First-principles data

Formula; Space group; System; Method; Remark; Result; observed
ErZn5; P6/mmm; -; DFT-PBE; -; "a 5.344 Å; c-axis lattice parameter 4.236 Å; ρ 7.833 g/cm³; mean distance to the closest neighbouring atom 2.698 Å"; a = 5.388, c = 4.185 Å (diffraction)
Hf2SSe2Te; P3m1; +2.4% (0001) biaxial strain; DFT-PBEsol; -; electronic DOS in a window of about ±0.2 eV centered on the Fermi energy 0.163 states/eV per atom; -
Al5Ga3N8; P3m1; P3m1 atomic arrangement with 12% mixed pairs; DFT-r2SCAN; doubtful: it includes the strain energy of another functional's geometry; formation enthalpy -1.3 eV/atom; -
CoNi3PdPt3; P-4m2; -; SevenNet-l3i5 (machine-learned potential); -; bulk modulus K 247 GPa; -